DFT results

crystal  space group  case  method  remark  result  measured
SrTa2O6  P4/mmm  neutral Ta vacancy, 36-atom cell  HSE  doubtful  calculated largest E_g near the Fermi energy 2.699 eV  undoped SrTa2O6 (Pnma): band gap 4.4 eV (powder, diffuse-reflection absorption spectroscopy)
TaRh₃  -  (111) surface slab, approximately 11 Å thick, with Pd on the outermost Rh sites  r²SCAN  -  electronic DOS in a window of about ±0.2 eV centered on the Fermi energy 0.726 states/eV per atom  -
RbHS  P21/m  (010) surface, 5.0 Å film  r2SCAN+D3(BJ)  -  ionization potential (IP) 4.93 eV  -
CsK₂At₃  P3̄m1, trigonal  (112̄0) slab, thickness t = 10.4 Å  LDA  -  electron affinity 2.60 eV  -
NbPo₂H  R3m, rhombohedral  -  GGA-PBEsol  -  hole effective mass (harmonic mean over directions) 0.331 m₀  -
Ni3Au2CuSn6  P-3m1  neutral Ni vacancy (next to 2 Au and 6 Sn), 36-atom cell  r2SCAN+rVV10  -  electronic DOS in a window of about ±0.4 eV centered on the Fermi energy 0.406 states/eV per atom  -
MgLaNO  Pca21  (100) surface, 8.5 Å film  r²SCAN  -  electron affinity 1.49 eV  -
Cd₂ZnSeTe₂  I4̄m2, tetragonal  (100) slab, thickness t = 8.8 Å  r²SCAN  -  electron affinity 3.80 eV  -
Zr₂AgIn  I4/mmm, tetragonal  neutral zirconium antisite on the indium site, 32-atom simulation cell  LDA  -  electronic DOS in a window of about ±0.4 eV centered on the Fermi energy 1.030 states/eV per atom  -
Ta₂NbW₃Al₂  C2, monoclinic  -  rev-vdW-DF2  -  electronic DOS in a window of about ±0.4 eV centered on the Fermi energy 0.908 states/eV per atom  -
V2Rh3  Immm  (001) surface, 20.6 Å film  HSEsol  doubtful: it includes the strain energy of another functional's geometry  surface energy per unit area 2.48 J/m^2  -
NaLaTiO4  P4/nmm  (100) surface, 7.5 Å film  r²SCAN  -  surface energy per unit area 0.94 J/m^2  -
BaCaAu2  Fm-3m  -  GAM  -  electronic DOS in a window of about ±0.4 eV centered on the Fermi energy 0.636 states/eV per atom  -
Hf2AuN  P63/mmc  Sb substituting for Au, 1 in 8  AM05  doubtful: it includes the strain energy of another functional's geometry  ΔE_sub -0.08 eV  -
Mg₃WN₃  Cmcm, orthorhombic  (001) slab, thickness t = 8.9 Å  r²SCAN  -  electronic DOS in a window of about ±0.2 eV centered on the Fermi energy 0.266 states/eV per atom  -
RhNi₃Al₄  P4/mmm, tetragonal  (110) slab, thickness t = 10.2 Å  BLYP  -  E_vac − E_F 4.18 eV  -